Computed values

compound, symmetry, method, cell volume per atom [Å³/atom], expt.
MgCd2SbClI2, Pm, r2SCAN, 38.0, -
Sn2Ge9C, P3m1, N12, 22.9, -
CaSiN2, I-42d, PBEsol, 11.9, "CaSiN2 (Pbca): volume = 12.11 Å³/atom (150 K, diffraction)"
Rh2CuAl, P4/mmm, MACE-MPA-0 (machine-learned potential), 13.4, -